First-principles data

At the r²SCAN+rVV10 with independent particles and HSE06's gap, at long wavelengths level, NpNa2Se3 in C2/m, No. 12 (gap: HSE06, wavelength: 248, thickness: 500) shows a long-wavelength refractive index (IPA) of 2.37 and a long-wavelength birefringence in the independent-particle approximation of 0.160.
At the r²SCAN with independent particles and G0W0's gap, at long wavelengths level, rock salt CaO in Fm-3m, No. 225 (gap: G0W0, wavelength: 589, thickness: 500) shows a long-wavelength refractive index (IPA) of 1.76 and a long-wavelength birefringence in the independent-particle approximation of 0.000. As measured, it has a refractive index of 1.837 (at 600 nm).
According to r²SCAN with independent particles and r²SCANh's gap, at long wavelengths, WSnO4 in Pnna, No. 52 (gap: own, wavelength: 589, thickness: 500) has a long-wavelength refractive index (IPA) of 2.484 and a long-wavelength birefringence in the independent-particle approximation of 0.216.
According to r²SCAN with independent particles and HSE06's gap, at long wavelengths, GaScO3 in C2/m, No. 12 (gap: HSE06, wavelength: 589, thickness: 500) has a long-wavelength refractive index (IPA) of 1.89 and a long-wavelength birefringence in the independent-particle approximation of 0.066.
At the r²SCAN with independent particles and HSE06's gap, at long wavelengths level, AgGdTe2 in P-421m, No. 113 (gap: HSE06, wavelength: 589, thickness: 500) shows a long-wavelength refractive index (IPA) of 3.03 and a long-wavelength birefringence in the independent-particle approximation of 0.097.
According to r²SCAN+U with independent particles and r²SCAN+U's gap, at long wavelengths, V3K2O8 fresnoite (gap: own, wavelength: 589, thickness: 100) has a long-wavelength refractive index (IPA) of 2.02 and a long-wavelength birefringence in the independent-particle approximation of 0.012.
According to r²SCAN with independent particles and r²SCAN's gap, at long wavelengths, Sr3TiO5 in I4/mcm (gap: own, wavelength: 589, thickness: 500) has a long-wavelength refractive index (IPA) of 1.97 and a long-wavelength birefringence in the independent-particle approximation of 0.044.
According to r²SCAN with independent particles and HSE06's gap, at long wavelengths, stannite ZnCu2GeS4 (gap: HSE06, wavelength: 589, thickness: 500) has a long-wavelength refractive index (IPA) of 2.624 and a long-wavelength birefringence in the independent-particle approximation of 0.121. In the lab, ZnCu2GeS4 (phase not stated) shows a refractive index of 2.65 (at 886 nm, at photon energy 1.4 eV).
According to r²SCAN with independent particles and r²SCAN0's gap, at long wavelengths, La5Si3O13 in P63/m (gap: own, wavelength: 589, thickness: 500) has a long-wavelength refractive index (IPA) of 2.051 and a long-wavelength birefringence in the independent-particle approximation of 0.125.
According to r²SCAN with independent particles and HSEsol's gap, at long wavelengths, SnPtZr in F-43m, No. 216 (gap: own, wavelength: 2000, thickness: 500) has a long-wavelength refractive index (IPA) of 3.822 and a long-wavelength birefringence in the independent-particle approximation of 0.000.
At the r²SCAN with independent particles and r²SCANh's gap, at long wavelengths level, BiInO3 in Pna21 (gap: own, wavelength: 589, thickness: 500) shows a long-wavelength refractive index (IPA) of 2.259 and a long-wavelength birefringence in the independent-particle approximation of 0.065.
According to r²SCAN with independent particles and r²SCANh's gap, at long wavelengths, ordered Mg0.25Zn0.75Te in I-42m, No. 121 (gap: own, wavelength: 589, thickness: 500) has a long-wavelength refractive index (IPA) of 2.57 and a long-wavelength birefringence in the independent-particle approximation of 0.001.
According to r²SCAN with independent particles and HSE06's gap, at long wavelengths, ZnMg2Te3 in Cc, No. 9 (gap: HSE06, wavelength: 440, thickness: 500) has a long-wavelength refractive index (IPA) of 2.41 and a long-wavelength birefringence in the independent-particle approximation of 0.006.
At the r²SCAN with independent particles and r²SCANh's gap, at long wavelengths level, ZnAlSbTe in R3m (gap: own, wavelength: 589, thickness: 500) shows a long-wavelength refractive index (IPA) of 2.893 and a long-wavelength birefringence in the independent-particle approximation of 0.030.
According to r²SCAN+rVV10 with independent particles and HSE06's gap, at long wavelengths, orthorhombic GeS in Pnma (gap: HSE06, wavelength: 589, thickness: 500) has a long-wavelength refractive index (IPA) of 3.22 and a long-wavelength birefringence in the independent-particle approximation of 0.064. When it is measured, the refractive index is 3.267 (at 589 nm).
At the r²SCAN with independent particles and G0W0's gap, at long wavelengths level, ZnTe in F-43m, No. 216 (gap: G0W0, wavelength: 589, thickness: 100) shows a long-wavelength refractive index (IPA) of 2.65 and a long-wavelength birefringence in the independent-particle approximation of 0.000. Measurements on ZnTe (F-43m) find a refractive index of 3.06 (cubic, point group -43m, single crystal, at 589 nm).